DFT results

As measured, NbRbO3 (P-1) has a volume of 17.27 Å³/atom (diffraction). Calculations on NbRbO$_{3}$ [R3m, no. 160] with PBEsol yield an atomic volume of 13.4 Å³/atom.